First-principles data

- Sr2HfTiO6 (Pmm2), +1.5% biaxial strain in the (001) plane: SCAN electron effective mass m* 1.16 m₀
- W₃MoSe₆Te₂ (Pmm2), uniaxially strained by -1% along [001]: DFT (PBEsol) (remark: doubtful: the k-points may have missed a band edge, or a crossing of bands) electron effective mass m* 0.61 m₀
- HfTi₃O₈ (Cm), biaxially strained by +3.6% in the (001) plane: DFT (PBE) electron effective mass m* 0.85 m₀
- GeSi₉ (I4̄): GFN1-xTB (tight binding) (remark: doubtful) electron effective mass m* 0.37 m₀
- Pb₃Ti₂SnO₉ (P4/mmm): PBEsol+U electron effective mass m* 0.77 m₀
- GeSi₂N₄ (P2₁/m), at 5 GPa: vdW-DF-C09 electron effective mass m* 0.48 m₀
- TaNbO₅ (P2₁/m), (001) biaxial strain, ε∥ = -4.5%, ε⊥ = 0: DFT (PBE) electron effective mass m* 0.39 m₀
- Ba2TiSnO6 (Pmm2): r2SCAN meta-GGA electron effective mass m* 0.39 m₀
- Mg₂CdZnO₄ (Pmm2): r2SCAN meta-GGA electron effective mass m* 0.27 m₀
- GaGe₂SbS₅, 2D sheet, cell parameters taken from ScGe₂SbS₅: r2SCAN meta-GGA (remark: doubtful) electron effective mass m* 0.19 m₀
- CuAu-ordered InGaP₂ (P4̄m2): r2SCAN meta-GGA electron effective mass m* 0.11 m₀; vs experimental value: InGaP2 (alloy, F-43m): electron mass 0.092 m_e (film, optically detected cyclotron resonance)
- NaMg₄LaSb₄ (P2/m), cell parameters taken from NaMg₄LaBi₄: BLYP+D3 electron effective mass m* 0.36 m₀
- Ca₂ScTaO₆ (Pmm2): DFT (PBE) (remark: doubtful) electron effective mass m* 0.93 m₀
- SnGeSi₂O₈ (Pmmm), +2.4% uniaxial deformation along [010], cell otherwise fixed: rSCAN electron effective mass m* 0.31 m₀
- KScSn₂O₆ (Amm2): PW91 electron effective mass m* 0.22 m₀
- Mo2SSe2Te (Cm), +1.2% uniaxial strain along [001]: PBE+D3(BJ) electron effective mass m* 0.66 m₀